First-principles data

At the PET-OMAD-S (machine-learned potential) level, WNbAlN₃ [P6̄2m, no. 189] shows a V/N of 10.6 A^3/atom.
At the PBE level, LiTmLa₂Ni₃ [Cmcm, no. 63] shows a cell length a of 3.852 angstrom, a lattice parameter b of 10.24 angstrom and a c-axis length of 14.71 angstrom.
According to B3LYP, CsSnIBr₂ perovskite [P4/mmm, no. 123] (uniaxial strain ∥ [110]: -1%) has a theoretical minimum direct band gap of 1.480 eV. As measured, unstrained CsSnIBr2 (alloy, Pm-3m) has a band gap of 1.62 eV (diffuse reflectance).
At the PBE level, Ga₃PAs₂ [Cm, no. 8] shows a D_calc of 4.755 g/cc, an average nearest-neighbor distance of 2.426 angstrom, a cell length a of 6.935 angstrom, a lattice parameter b of 12.01 angstrom, a c-axis length of 6.936 angstrom and a β angle of the conventional unit cell of 109.4 degrees.
According to WC, MoWO6 [P4mm] (+2.4% biaxial strain in the (110) plane, other dimensions held) (remark: doubtful: the cells may differ in a second way, such as a distortion that only some of them made, so their differences needn't come from the stated change) has a strain energy Es of 18.80 meV per atom.
According to PBEsol, ilmenite-type LiNbO3 [R-3] has a formation energy of -2.63 eV atom⁻¹. In the lab, LiNbO3 (hexagonal, R3c) shows a formation enthalpy of -1365.2 kJ/mol, or -2.8299 eV/atom (298 K).
According to r2SCAN, NiAs-type nickel(II) telluride [P6₃/mmc, no. 194] has a V/N of 18.3 A^3/atom. In the lab, it shows a volume of 18.15 Å³/atom (diffraction).
At the HSE03 level, VCuBr₂F [P2/m, no. 10] shows a maximum local spin moment of 2.107 Bohr magnetons.
According to r2SCAN, CaVF₅ [C2/c, no. 15] has a maximum local spin moment of 1.860 Bohr magnetons.
According to PBE, HfNb₃Se₈ [Cmmm, no. 65] has a formation energy of -0.78 eV atom⁻¹.
According to LDA, zinc-blende GaP [F-43m] has a Poisson's ratio (Hill) of 0.242, a calculated Vickers hardness (empirical relation) of 8.428 GPa, a speed of sound (longitudinal, polycrystalline) of 6.210 km s⁻¹, a polycrystalline shear wave velocity of 3.622 km s⁻¹ and a ΘD (elastic) of 443.2 K. As measured, it has a Poisson's ratio of 0.31 (single crystal), a Knoop hardness of 964 kgf/mm² (zincblende), a longitudinal speed of sound of 6.32 km/s (298 K), a transverse speed of sound of 3.75 km/s and a Debye temperature of 456 K (zincblende).
According to PBE, Sn2Ge3Pb3 [Pm] has a density of states at the Fermi level of 0.180 states/eV per atom.
According to PBE+D3(BJ), In₃P₂As [I4̄m2, no. 119] has a GH of 29.75 GPa, a Hill-averaged Young's modulus of 77.04 GPa, a C11 of 109.5 GPa, a C12 of 28.41 GPa and a C13 of 49.79 GPa.
According to r2SCAN, K₃Sr [Pm3̄m, no. 221] has a near-Fermi-level density of states (DOS, window half-width ≈ 0.2 eV) of 1.004 states/eV per atom and a Fermi-surface average of vF of 5.753 10⁵ m/s.
According to LDA, BaSrCa2Sn2 [Pmn21] (+1.8% shear strain between [001] and [100]) has a theoretical minimum direct band gap of 0.317 eV.
At the PET-MAD-S 1.6 (machine-learned potential) level, ZrIrSi₂ [Pmn2₁, no. 31] (remark: without LO-TO splitting) shows a highest phonon wavenumber at q = 0 (without LO–TO splitting) of 401 cm-1.
At the PBE+D3(BJ) level, ordered Cd₀.₅Hg₀.₅Cl₂ [P4̄m2, no. 115] shows a V/N of 26.3 A^3/atom.
At the PBEsol level, ordered Ga₀.₇₅Al₀.₂₅As [Pmm2, no. 25] (cell parameters taken from Ga₃AlP₄) shows a theoretical minimum direct band gap of 1.122 eV. When Ga0.75Al0.25As (alloy, F-43m) is measured, the band gap is 1.81 eV (film, 300 K, direct, reflectivity).
According to PBEsol, KNaMgF₄ [I4mm, no. 107] (-3.6% (001) biaxial strain) has a cell length a of 3.781 angstrom, a c-axis length of 12.80 angstrom, a D_calc of 2.946 g/cc, an average nearest-neighbor distance of 2.095 angstrom, a d_min(K–first shell) of 2.459 angstrom and a strain along the (001) plane normal of 2.363 %.
At the PET-OMat-S (machine-learned potential) level, TiCoNi₂Si₈ [Cmmm, no. 65] shows a V/N of 14.2 A^3/atom.
At the PBE+D3 level, gamma-TeO2 [P212121] shows a theoretical energy gap of 2.85 eV. Measurements on TeO2 (amorphous) find an optical gap of 3.37 eV.
At the PBE+U level, Ba₂CaV₂O₈ [R3̄m, no. 166] shows a maximum local spin moment of 0.000 Bohr magnetons.
According to EAM (force field), TaW [Cmmm, no. 65] (uniaxial strain ∥ [100]: -3%) has a V/N of 16.6 A^3/atom.
According to GW (G₀W₀@PBE), cubic STO [Pm3̄m, no. 221] (-1.6% (001) biaxial strain) has a theoretical energy gap of 3.21 eV. Experiment gives unstrained SrTiO3 (Pm-3m) a band gap of 3.2 eV (298 K).